Within r²SCAN, In4AlP4Sb (Imm2) (at 1 GPa) (remark: doubtful) is found to have a harmonic average of the effective mass of holes over crystal directions of 0.198 m0.
Within GGA-PBEsol, Na3ClI2 (Imm2, No. 44) (remark: doubtful) is found to have a harmonic average of the effective mass of holes over crystal directions of 1.719 m0.
HfSn3S6Se2 (P3m1) was studied in LDA, where its harmonic average of the effective mass of holes over crystal directions equals 0.498 m0.
Within AM05, SrZrBiSbO8 (Cm) is found to have a harmonic average of the effective mass of holes over crystal directions of 2.669 m0.
Within rMGGAC, ordered Cs0.75Na0.25Se (Immm, No. 71) is found to have a harmonic average of the effective mass of holes over crystal directions of 1.292 m0.
Ga4CO4 (Cmc2_1, No. 36) (cell parameters taken from Al4CO4) was studied in GGA-PBEsol (remark: doubtful), where its harmonic average of the effective mass of holes over crystal directions equals 0.898 m0.
Mg2Sn2PAs3 (Cc) was studied in AK13, where its harmonic average of the effective mass of holes over crystal directions equals 0.475 m0.
Within GGA-PBEsol, MgCdZnSe3 (P6_3mc, No. 186) is found to have a harmonic average of the effective mass of holes over crystal directions of 0.314 m0, a Hill shear modulus of 17.45 GPa, an E_Hill of 47.25 GPa, an elastic modulus C11 of 77.57 GPa and an elastic modulus C12 of 43.68 GPa.
CH4N2Se (P-42_1m, No. 113) (+2% (001) biaxial strain) was studied in r2SCAN+D4, where its harmonic average of the effective mass of holes over crystal directions equals 2.373 m0.
Within LDA, C18H16O4S2 (P2_1/c, No. 14) (at 2 GPa) is found to have a harmonic average of the effective mass of holes over crystal directions of 1.799 m0.
RbTaI6 (R-3m) was studied in GGA-PBEsol (remark: doubtful: it relaxed to a cell whose proportions differ from the given one's by over 8%), where its harmonic average of the effective mass of holes over crystal directions equals 0.885 m0, its elastic modulus C11 equals 9.40 GPa, its elastic modulus C12 equals 9.27 GPa, its elastic modulus C13 equals 8.40 GPa and its elastic modulus C33 equals 27.83 GPa.
Within rev-vdW-DF2, C4H10N4Se2 (P-1, No. 2) (at 4 GPa) is found to have a harmonic average of the effective mass of holes over crystal directions of 1.454 m0.
Mg2Pb3Se3S2 (Imm2, No. 44) was studied in GGA-PBEsol, where its harmonic average of the effective mass of holes over crystal directions equals 0.292 m0.
Within LDA, SrPb2Te3 (Immm, No. 71) is found to have a harmonic average of the effective mass of holes over crystal directions of 0.152 m0, a Hill shear modulus of 24.62 GPa, an E_Hill of 62.94 GPa, a Hill-averaged Poisson ratio of 0.278 and a longitudinal sound speed in the polycrystalline material of 3.317 km/s.
Within GGA-PBEsol, Pb2Hf2ZrO8 (C2/m, No. 12) (at 15 GPa) is found to have a harmonic average of the effective mass of holes over crystal directions of 0.746 m0 and a median photon energy hν for optical transitions of 7.181 eV.
Within rVV10, C6H6Br2As2O (P-1, No. 2) (remark: doubtful) is found to have a harmonic average of the effective mass of holes over crystal directions of 2.765 m0.
Within GGA-PBEsol, Bi3O4I (P4/mmm, No. 123) (remark: doubtful) is found to have a harmonic average of the effective mass of holes over crystal directions of 2.761 m0.
C5H3I2N (Fmm2) (at 3 GPa) was studied in rVV10, where its harmonic average of the effective mass of holes over crystal directions equals 0.755 m0.
Mg2AlSbN4 (Pmn2_1, No. 31) ([001] axis strained uniaxially by +0.75%) was studied in r²SCAN, where its harmonic average of the effective mass of holes over crystal directions equals 1.407 m0, its total energy per atom referenced to zero strain equals 0.445 meV/atom and its uniaxial stress (+ tensile, − compressive) equals 1.662 GPa.
TiS3 (P2_1/m, No. 11) (strained +1.5% in shear between [010] and [001]) was studied in rev-vdW-DF2 (remark: doubtful: the gap is so narrow that the bands may be inverted), where its harmonic average of the effective mass of holes over crystal directions equals 0.720 m0. When unstrained TiS3 (P21/m) is measured, the hole mass is 0.37 m_e (along a, nano-ARPES).
CH6BF4N3 (R3m, No. 160) was studied in GLLB-SC (remark: doubtful), where its harmonic average of the effective mass of holes over crystal directions equals 5.403 m0.
CsNa2TaSe3O (Cm) (at 1 GPa) was studied in mTASK, where its harmonic average of the effective mass of holes over crystal directions equals 1.433 m0.
C12H10Cl2ZnN2O4 (P-1) was studied in rVV10 (remark: doubtful), where its harmonic average of the effective mass of holes over crystal directions equals 1.560 m0.
Within GGA-PBEsol, Zn2SiO4 phase II (remark: doubtful) is found to have a harmonic average of the effective mass of holes over crystal directions of 2.753 m0.
Within mBEEF, CaNaAuGeS4 (C2, No. 5) (-4.5% equibiaxial strain in (010), other strain components zero) is found to have a harmonic average of the effective mass of holes over crystal directions of 0.882 m0.
Within TM, C4H6S2 (Fdd2, No. 43) (remark: doubtful) is found to have a harmonic average of the effective mass of holes over crystal directions of 5.194 m0.
C5H10N2Te2 (C2/c) (at 4 GPa) was studied in r2SCAN+D3(BJ), where its harmonic average of the effective mass of holes over crystal directions equals 0.766 m0.
Within GGA-PBEsol, ordered CdS0.75Se0.25 (P3m1, No. 156) is found to have a harmonic average of the effective mass of holes over crystal directions of 0.290 m0.
C4H20Cl6Ir2O6 (P-1, No. 2) (-1.6% (001) biaxial strain) was studied in r2SCAN+D3(BJ) (remark: doubtful), where its harmonic average of the effective mass of holes over crystal directions equals 7.880 m0.
ZrTi2GeO8 (Cm) (at 5 GPa) was studied in GGA-PBEsol (remark: doubtful), where its harmonic average of the effective mass of holes over crystal directions equals 4.932 m0.
Cs2NaScCl6 double perovskite (Fm-3m) (on the lattice of Cs2NaTbCl6) was studied in mTASK (remark: doubtful), where its harmonic average of the effective mass of holes over crystal directions equals 2.404 m0.
Within LDA+U, Na2HfF6 (Immm, No. 71) (remark: doubtful) is found to have a harmonic average of the effective mass of holes over crystal directions of 3.704 m0.